{"compound": "Nb4Ti3Ra2O18", "space_group": "P21/c", "method": "r²SCAN", "volume [Å³/atom]": 13.0}
{"compound": "InPd2Se3", "space_group": "P-3m1", "method": "r²SCAN", "volume [Å³/atom]": 21.2}
{"compound": "Ir3Si2", "space_group": "Pnma", "method": "r²SCAN", "volume [Å³/atom]": 14.7}
{"compound": "cubic antiperovskite AlLa3N", "method": "r²SCAN", "volume [Å³/atom]": 26.5}
{"compound": "ZnMg2SeS2", "space_group": "Cmc21", "method": "r2SCAN+rVV10", "volume [Å³/atom]": 22.5}
{"compound": "Pt3Y4", "space_group": "I-43d", "method": "r²SCAN", "volume [Å³/atom]": 23.6}
{"compound": "Zn4B6O12Se", "space_group": "I-43m", "method": "r2SCAN+rVV10", "volume [Å³/atom]": 9.8, "measured": "volume = 9.86 Å³/atom (280 K, diffraction)"}
{"compound": "La3P2Se", "space_group": "P-3m1", "method": "r²SCAN", "volume [Å³/atom]": 28.1}
{"compound": "ErFeB", "space_group": "P4/nmm", "method": "r2SCAN+rVV10", "volume [Å³/atom]": 15.1}
{"compound": "GaSiO3", "space_group": "P-31m", "method": "r²SCAN", "volume [Å³/atom]": 11.4}
{"compound": "Ba2AgO2Cl2", "space_group": "I4/mmm", "method": "r2SCAN+rVV10", "volume [Å³/atom]": 21.0}
{"compound": "La12Ni23Rh36Pd", "space_group": "P-6m2", "method": "r²SCAN", "volume [Å³/atom]": 16.1}
{"compound": "Ta12ScBi3O36", "space_group": "Cm", "method": "r2SCANh", "volume [Å³/atom]": 12.6}
{"compound": "As2O5", "space_group": "P212121", "method": "r²SCAN", "volume [Å³/atom]": 12.2, "measured": "volume = 12.07 Å³/atom (diffraction)"}
{"compound": "In2Te2S", "space_group": "Imm2", "method": "HSEsol", "volume [Å³/atom]": 32.4}
{"compound": "Ta7LuO19", "space_group": "P-6c2", "method": "HSE", "volume [Å³/atom]": 12.2}